DFT results

Task: estimate the r2SCAN meta-GGA result for sulfur substituting for phosphorus in Cd$_{2}$CaP$_{2}$ (P$\bar{3}$m1, no. 164) (dopant: S, 25%).
Answer: theoretical widest gap near the Fermi level 0.592 eV and theoretical gap between filled and empty levels 0.000 eV
As measured, undoped Cd2CaP2 (P-3m1) has a band gap of 1.58 eV (powder, photoluminescence).